Computed values

Calculations on bytízite (Cu3SbSe3) with vdW-DF-cx yield an enthalpy of formation of -0.1 eV per atom. In experiments on Cu3SbSe3 (Pnma), the formation enthalpy is -164 kJ/mol (at 298 K, by electromotive force measurements).
Calculations on hexagonal terbium indate [P6_3cm] with BLYP yield an enthalpy of formation of -2.6 eV per atom.
With r²SCAN-L, we obtain for monoclinic Cs2Hg3I8 [Cm] an enthalpy of formation of -0.8 eV per atom.
Calculations on Pd2TiIn [Fm-3m] with r²SCAN+rVV10 yield an enthalpy of formation of -0.6 eV per atom.